r2SCAN+rVV10 gives NbMoSe3S [P3m1, trigonal] (under biaxial strain of -1.5% in the (0001) plane) (remark: doubtful: it includes the strain energy of another functional's geometry) a strain energy per atom of 17.45 meV/atom.

DFT-PBEsol gives SnPb2Se2Te [Immm, orthorhombic] a density of 7.783 g/cc, an average nearest-neighbor distance of 3.027 Å, a cell parameter a of 4.347 Å, a cell length b of 6.158 Å, a lattice parameter c of 13.05 Å and an avg. NN distance at the Pb site (6 neighbors) of 3.108 Å.

DFT-r2SCAN gives HfTi2VO8 [Imm2, orthorhombic] a magnetic moment per atom of 0.08 μB/atom.

DFT-PBE gives NiAgCo2 [P4/mmm, tetragonal] a (ρλ)_avg over directions of 6.563 10⁻¹⁶ Ω m², a product of resistivity and electron mean free path in the ab plane of 7.319 10⁻¹⁶ Ω m² and a ρ × λ parallel to the c axis of 5.439 10⁻¹⁶ Ω m².

As measured, unstrained NiI2 (C2/m) has an ordered moment of 1.6 μB (for Ni, 4.2 K). rVV10 predicts that NiI2 [C2/m] (-1.6% uniaxial strain along [100]) has a maximum local spin moment of 1.249 μ_B, a strain energy per atom of 1.474 meV/atom and a uniaxial stress (+ tensile, − compressive) of -1.005 GPa.

DFT-PBE gives Fe3Co2Ni [P4/mmm] (-0.5% biaxial strain in the (100) plane) a magnetic moment per atom of 2.08 μB/atom.

DFT-PBEsol predicts that Si3As3N [P6_3/m, hexagonal] (under biaxial strain of +3% in the (0001) plane) has a strain energy per atom of 13.25 meV/atom and an average in-plane stress (σxx + σyy)/2 (tensile > 0) of 3.595 GPa.

SevenNet-0 (machine-learned potential) predicts that SnGe8Si [Cm, monoclinic] has a Voigt–Reuss–Hill shear modulus of 13.03 GPa, a Young's modulus E in the Hill approximation of 35.73 GPa, a ν_VRH of 0.372, an empirically estimated Vickers hardness of 1.967 GPa, an isotropic aggregate VP of 3.593 km s⁻¹ and a transverse sound velocity vt of the polycrystalline aggregate of 1.624 km s⁻¹.

PET-OMat-S (machine-learned potential) gives TlYS2 [R-3m, rhombohedral] (in the unit cell of TlBiS2) (remark: without LO-TO splitting) a maximum zone-center phonon frequency (no LO-TO splitting) of 244 cm-1.

DFT-PBE predicts that CdMgSTe [R3m, rhombohedral] (remark: without LO-TO splitting) has a maximum zone-center phonon frequency (no LO-TO splitting) of 256 cm-1.

PET-OMAD-S (machine-learned potential) gives Ti3C2Ge MAX phase a V/N of 12.0 Å^3/atom.

PBE+D3 gives Zn5C2Te [P-62m] (-3% biaxial strain in the (0001) plane, other dimensions held) (remark: doubtful: the gap is so narrow that the bands may be crossed or inverted) a theoretical bandgap of 0.03 eV.

SevenNet-l3i5 (machine-learned potential) gives CaZnMnO4 [I4mm] a V/N of 11.5 Å^3/atom.

DFT-r2SCAN predicts that Ba3LaCr2O8 [Amm2, orthorhombic] has a maximum local spin moment of 2.800 μ_B.

DFT-PBE predicts that NaICl2 [R-3m] has an enthalpy of formation of -1.03 eV per atom.

DFT-PBEsol predicts that In2NAs [P3m1, trigonal] (under biaxial strain of -1.5% in the (10-10) plane) has a theoretical bandgap of 0.00 eV.